DFT results

At the DFT-PBEsol level, ordered In$_{0.5}$Al$_{0.5}$P$_{0.25}$As$_{0.75}$ [Cm] (uniaxial strain ∥ [010]: -0.8%) shows an E$_{strained}$ − E$_{unstrained}$ of 0.464 meV/atom and a uniaxial tensile stress (negative in compression) of -0.744 GPa.

At the GFN1-xTB (tight binding) level, wurtzite GaAs [P6$_{3}$mc] ((0001) biaxial strain, ε = +1.5%) shows a lowest optical phonon frequency at Γ (imaginary shown as negative) of 48.00 cm⁻¹.

According to DFT-PBEsol, LaNi2P2 [I4/mmm] has an average volume per atom of 15 Å3/atom. As measured, LaNi2P2 (I4/mmm) has a volume of 15.47 Å³/atom (diffraction).

At the DFT-PBEsol level, IrCu$_{5}$MoW [Amm2] shows a DOS within ~0.2 eV of E$_{F}$ of 0.622 states/eV per atom.

According to GLLB-SC, ordered GeS$_{0.5}$Se$_{0.5}$ [P2$_{1}$/m] (uniaxial strain ∥ [010]: +0.75%) has an electron effective mass of 0.27 m_0.

According to DFT-PBEsol, AlGa$_{2}$As$_{3}$ [P3m1] ((0001) biaxial strain, ε = +1.6%) (remark: without LO-TO splitting) has a highest-frequency Γ mode without LO–TO splitting of 358 cm⁻¹.

At the DFT (r2SCAN) level, Ti3Al5 [Pmmm] (+1.5% biaxial strain in the (001) plane) shows an a-axis lattice constant of 3.960 Å, a lattice parameter b of 4.080 Å, a lattice parameter c of 7.987 Å, a density ρ of 3.584 g/cm^3, a mean nearest-neighbour distance of 2.761 Å and a shortest Ti–neighbor distance in the first coordination shell of 2.731 Å.

According to DFT-PBE, Cs$_{2}$O [R$\bar{3}$m] (uniaxial ε_[1$\bar{1}$00] = +3%, ε$_{⊥}$ = 0) has a lowest optical phonon frequency at Γ (imaginary shown as negative) of 46.81 cm⁻¹.

At the GW (G₀W₀@PBE) level, ordered Ge$_{0.25}$Si$_{0.75}$O$_{2}$ [C2] (under 16 GPa pressure) shows a calculated direct band gap of 7.689 eV.

According to DFT-PBE, AlGa$_{2}$NP$_{2}$ [Imm2] has a longest center-to-vertex distance in the P coordination polyhedron of 2.339 Å.

At the DFT (LDA) level, MoTaO$_{4}$ [P2$_{1}$/c] shows a ΔE$_{f}$ of -2.6 eV atom⁻¹.

According to PET-OMat-S (machine-learned potential), AlGaO$_{3}$ [R3] ((0001)-plane biaxial strain: +2.25%, cell clamped out of plane) has an E$_{strained}$ − E$_{unstrained}$ of 15.19 meV/atom and an average in-plane stress (σ$_{xx}$ + σ$_{yy}$)/2 (tensile > 0) of 10.52 GPa.

At the GLLB-SC level, S1 Sb2 Se1 Te1 [R3m, No. 160] (-0.75% (0001) biaxial strain) shows a hole effective mass (harmonic mean over directions) of 0.765 m_0.

According to DFT-PBE, Al3GaS6 [R3] (+2.25% uniaxial strain along [0001]) has an a-axis lattice constant of 6.082 Å, a lattice parameter c of 16.92 Å, a density ρ of 3.153 g/cm^3, a mean nearest-neighbour distance of 2.402 Å, a shortest S–neighbor distance in the first coordination shell of 2.394 Å and a longest center-to-vertex distance in the S coordination polyhedron of 2.595 Å.

According to DFT (r2SCAN), Sn$_{3}$CuAu$_{2}$ [P6$_{3}$/mcm] ((0001) biaxial strain, ε = +1%) has a DOS within ~0.4 eV of E$_{F}$ of 0.336 states/eV per atom.

At the DFT (r2SCAN) level, Al$_{2}$NP [P3m1] ((0001) biaxial strain, ε = +0.75%) shows an average volume per atom of 15 Å3/atom.

At the SevenNet-l3i5 (machine-learned potential) level, Y$_{2}$AlLaO$_{6}$ [P3m1] shows an average volume per atom of 13 Å3/atom.

According to HSE06@PBE, tetragonal AuCsI$_{3}$ [I4/mmm] ((100) biaxial strain, ε = +1.2%) has a calculated direct band gap of 1.235 eV. Measurements on unstrained AuCsI3 (I4/mmm) find a band gap of 1.31 eV.

At the SevenNet-0 (machine-learned potential) level, Ge2Sc2Te5 [Cm] shows a Hill shear modulus of 18.30 GPa, a Young's modulus E in the Hill approximation of 46.79 GPa, a Poisson's ratio from the Hill-averaged bulk and shear moduli of 0.278, a polycrystalline longitudinal elastic wave velocity v$_{l}$ of 3.316 km s⁻¹, a transverse elastic wave velocity in the polycrystal of 1.838 km s⁻¹ and a Debye temperature Θ$_{D}$ from the average sound velocity of 196.8 K.

According to DFT (r2SCAN), PbZnS2 [I4/mcm] has an average volume per atom of 21 Å3/atom.

According to rigid-ion Morse (force field), Ba$_{3}$GeO$_{5}$ [I4/mcm] ((001)-plane biaxial strain: +1.5%, cell clamped out of plane) has an E$_{strained}$ − E$_{unstrained}$ of 2.958 meV/atom and an average in-plane stress (σ$_{xx}$ + σ$_{yy}$)/2 (tensile > 0) of 1.720 GPa.

According to DFT (r2SCAN), FeCoPdNi [Pmmm] (-3% biaxial strain in the (100) plane) has a calculated band gap of 0.0 eV.

According to DFT-PBEsol, ordered PdGe$_{0.5}$Si$_{0.5}$ [Pmc2$_{1}$] (+5.4% [001]/[100] shear strain) has a mean nearest-neighbour distance of 2.440 Å, a shortest Pd–neighbor distance in the first coordination shell of 2.417 Å and a longest center-to-vertex distance in the Pd coordination polyhedron of 2.924 Å.

At the DFT-PBEsol level, Ni$_{6}$CoMn [P4/mmm] ((001) biaxial strain, ε = -0.8%) shows a DOS within ~0.2 eV of E$_{F}$ of 1.173 states/eV per atom, a near-E$_{F}$ spin polarization of -60.55 %, a maximum spin magnetic moment on a single atom of 3.195 Bohr magnetons, an E$_{strained}$ − E$_{unstrained}$ of 1.176 meV/atom and an average in-plane stress (σ$_{xx}$ + σ$_{yy}$)/2 (tensile > 0) of -2.296 GPa.

According to DFT-PBE, PtSr$_{2}$TeO$_{6}$ [I4/m] ((100) biaxial strain, ε = -0.75%) has an average volume per atom of 14 Å3/atom.

At the DFT-PBEsol level, MgCdZn2O4 [Cm] shows a calculated band gap of 0.7 eV.

At the DFT (r2SCAN) level, BiCuCl$_{4}$ [Cmmm] (remark: without LO-TO splitting) shows a highest-frequency Γ mode without LO–TO splitting of 278 cm⁻¹.

At the SevenNet-l3i5 (machine-learned potential) level, a 2D form of FeCuCl$_{4}$ (biaxial in-plane strain ε = -0.5%) shows an E$_{strained}$ − E$_{unstrained}$ of 0.228 meV/atom and an avg. in-plane σ$_{2D}$ (tension > 0) of -0.197 N/m.

According to r2SCAN0, marcasite-type RuP$_{2}$ has a calculated direct band gap of 2.676 eV.

At the BLYP level, eta carbide (Fe$_{2}$C) ((100) biaxial strain, ε = +1.5%) shows a magnetic moment of 1.0 μB per atom. As measured, unstrained Fe2C (ε) has a saturation moment per atom of 1.15 μB.

According to DFT (r2SCAN), TiSi [Cmmm] ((001)-plane biaxial strain: +4.5%, cell clamped out of plane) (remark: without LO-TO splitting) has a highest-frequency Γ mode without LO–TO splitting of 320 cm⁻¹.

At the DFT (LDA) level, Pd$_{2}$As [Cmc2$_{1}$] ((001) biaxial strain, ε = +1.5%) shows a DOS within ~0.4 eV of E$_{F}$ of 0.390 states/eV per atom.